DFT results

When SrMgH4 (No. 36) is calculated with PBE (remark: without LO-TO splitting), the maximum zone-center phonon frequency (no LO-TO splitting) is 1369 cm^-1. We ran bond-order (force field) on ZnCdTe2 (No. 115) (remark: without LO-TO splitting) and found that its maximum zone-center phonon frequency (no LO-TO splitting) is 236 cm^-1. We ran PET-OMat-S (machine-learned potential) on HfCo2 (No. 227) (remark: without LO-TO splitting) and found that its maximum zone-center phonon frequency (no LO-TO splitting) is 308 cm^-1. When B1 RbCl (at 0.5 GPa) is calculated with r2SCAN (remark: without LO-TO splitting), the maximum zone-center phonon frequency (no LO-TO splitting) is 127 cm^-1. Measurements on RbCl (Fm-3m) find a highest zone-centre phonon of 118 cm⁻¹ (film, far-infrared transmission). We ran PBEsol on a two-dimensional (2D) nanosheet of AsSbSeTe2 (remark: without LO-TO splitting) and found that its maximum zone-center phonon frequency (no LO-TO splitting) is 209 cm^-1. When 1T-SnS2 is calculated with PET-OMAD-S+D3(BJ) (machine-learned potential) (remark: without LO-TO splitting), the maximum zone-center phonon frequency (no LO-TO splitting) is 335 cm^-1. When it is measured, the highest zone-centre phonon is 339 cm⁻¹ (single crystal, room-temperature far-infrared reflectivity). When MnZnS2 (No. 164) is calculated with optB88-vdW (remark: not the ground state; without LO-TO splitting), the maximum zone-center phonon frequency (no LO-TO splitting) is 284 cm^-1. When HfTi2C3 (No. 12) is calculated with PET-MAD-S 1.6 (machine-learned potential) (remark: without LO-TO splitting), the maximum zone-center phonon frequency (no LO-TO splitting) is 719 cm^-1. We ran r²SCAN+rVV10 on 1T-HfSe2 (P-3m1) (remark: without LO-TO splitting) and found that its maximum zone-center phonon frequency (no LO-TO splitting) is 222 cm^-1. When BaSrW2O8 (No. 82) is calculated with PBEsol (remark: without LO-TO splitting), the maximum zone-center phonon frequency (no LO-TO splitting) is 918 cm^-1. We ran PET-OMat-S (machine-learned potential) on Zr3Nb3SnSb (No. 146) (remark: without LO-TO splitting) and found that its maximum zone-center phonon frequency (no LO-TO splitting) is 218 cm^-1. When CsCl-type SmCd (No. 221) is calculated with PBEsol (remark: without LO-TO splitting), the maximum zone-center phonon frequency (no LO-TO splitting) is 109 cm^-1. When HfSiCSn (P3m1) is calculated with PET-MAD-S 1.6 (machine-learned potential) (remark: without LO-TO splitting), the maximum zone-center phonon frequency (no LO-TO splitting) is 843 cm^-1. When β-Ti3Au (Pm-3n) (+1.6% biaxial strain in the (001) plane, other dimensions held) is calculated with PBEsol (remark: without LO-TO splitting), the maximum zone-center phonon frequency (no LO-TO splitting) is 309 cm^-1. When Sn4S7Se (No. 156) is calculated with PET-MAD-S 1.6+D3(BJ) (machine-learned potential) (remark: without LO-TO splitting), the maximum zone-center phonon frequency (no LO-TO splitting) is 368 cm^-1. We ran EAM (force field) on L10 NiFe (P4/mmm) (at 3 GPa) (remark: without LO-TO splitting) and found that its maximum zone-center phonon frequency (no LO-TO splitting) is 311 cm^-1.